compound & symmetry & system & method & remark & result & observed \\
\hline
GeS & - & sheet & DFT-PBEsol & - & calculated band gap 1.57 eV & - \\
Ga$_4$AlAs$_5$ & Imm2, No. 44 & - & HSE06@PBE & - & calculated smallest valence-to-conduction band gap at the same k-point 1.484 eV & Al0.2Ga0.8As (alloy, F-43m): band gap = 1.7 eV (film, host layers of quantum well solar cell) \\
Lu$_2$TaNbO$_8$ & P2, No. 3 & neutral Nb$_{Lu}$ center (site 2 of 2), periodic cell with 24 atoms & DFT-PBEsol & - & total spin magnetic moment of the cell 2 μ_B; largest local magnetic moment (spin contribution) 1.640 μ_B & - \\
SnCuPF & P4/mmm & - & PET-MAD-S 1.6 (machine-learned potential) & - & bulk modulus K 73 GPa & - \\
WS$_2$ & Pmn2$_1$, No. 31 & 2D form, 2 layers thick & PW91 & - & D(E) averaged from about 0.2 eV below to about 0.2 eV above E$_F$ 0.258 states/eV per atom & - \\
Mg$_3$Cd & - & (0001) slab, t ≈ 10 Å, outermost Cd atoms replaced with Au & DFT-PBE & - & E$_{vac}$ − E$_F$ 3.86 eV & - \\
BiSbS$_3$ & R3m, No. 160 & - & PET-OMat-S+D3(BJ) (machine-learned potential) & - & average volume per atom 24.7 Å^3/atom & - \\
3C-SiC & F$\bar{4}$3m, No. 216 & P$_{Si}$ center, 1 out of 27 & DFT-PBEsol & doubtful & total spin magnetic moment of the cell 0.209 μ_B; largest local magnetic moment (spin contribution) 0.002 μ_B & - \\
InGaSb2 & P3m1 & S substituting for Sb (next to 3 Ga and 1 In), 1 in 18 & DFT-r2SCAN & - & a-axis lattice constant 4.473 Å; lattice constant c 7.337 Å; average nearest-neighbor distance at the 4-coordinate dopant site 2.615 Å; atomic volume change ΔΩ/Ω$_0$ -0.941 % & - \\
CdZnSeTe(11$\bar{2}$0) slab & R3m, No. 160 & 6.4 Å slab & DFT-HSE06 & - & VBM depth below vacuum 5.94 eV & - \\
PtCu$_4$ & Immm, No. 71 & - & DFT (LDA) & - & D(E) averaged from about 0.4 eV below to about 0.4 eV above E$_F$ 0.365 states/eV per atom & - \\
alpha-GeSe & Pnma, No. 62 & 2D form, 1 ML & HSE06@PBE & - & CBM depth below vacuum 3.28 eV & GeSe (Pnma): electron affinity = 4.27 eV (ionisation energy less the band gap) \\
LaYO$_3$(11$\bar{2}$0) slab & P3m1, No. 156 & 3.8 Å slab & PW91 & - & calculated band gap 3.34 eV & - \\
beta-CuGaO$_2$(100) slab & - & 13.3 Å slab & BLYP & - & CBM depth below vacuum 4.64 eV & - \\
ScGa2AlN4 & P-42m & Sn substituting for Al, 1 in 4 & DFT-r2SCAN & doubtful: it includes the strain energy of another functional's geometry & substitution energy E$_{sub}$ 4.86 eV & - \\
Mg$_3$P$_2$(11$\bar{2}$0) slab & P$\bar{3}$m1, No. 164 & 10.3 Å slab & DFT-PBEsol & - & mean nearest-neighbor separation 2.553 Å; z$_{max}$ − z$_{min}$ of the slab's atomic positions 8.478 Å; closest atom–atom distance 2.500 Å & - \\
NaYO2 & R-3m & (11-20) surface, 3.4 Å film & DFT-PBE & - & VBM depth below vacuum 4.32 eV & - \\
Ba2Mg & I4/mcm & neutral Mg vacancy, 24-atom cell, Ba-rich & RPBE & doubtful: it includes the strain energy of another functional's geometry & defect formation enthalpy ΔH$_f$ 0.75 eV & - \\
SiGe5C6 & P31m & B substituting for C (site 2 of 3), 1 in 18 & DFT (LDA) & doubtful: it includes the strain energy of another functional's geometry & substitution energy E$_{sub}$ 0.76 eV & - \\
CoAl(10$\bar{1}$0) slab & R$\bar{3}$m, No. 166 & 4.7 Å slab & SevenNet-0 (machine-learned potential) & - & surface formation energy 1.73 J/m2 & - \\
In2Ga3P5 & R3m & - & PET-OMat-S (machine-learned potential) & - & bulk modulus K 66 GPa & - \\
PtCuSn2 & P-3m1 & - & RPBE & - & D(E) averaged from about 0.2 eV below to about 0.2 eV above E$_F$ 0.336 states/eV per atom; mean Fermi velocity ⟨v$_F$⟩ 9.969 10⁵ m/s & - \\
BaSO$_3$ & Pnma, No. 62 & - & SevenNet-l3i5 (machine-learned potential) & - & bulk modulus K 41 GPa & - \\
Co$_2$NiRuSi$_8$ & Pmm2, No. 25 & - & DFT-r2SCAN & doubtful: the cell and its end members may not have kept one structure & mixing energy relative to CoNiSi$_4$ and CoRuSi$_4$ in the Pmmn structure 17.86 meV atom⁻¹ & - \\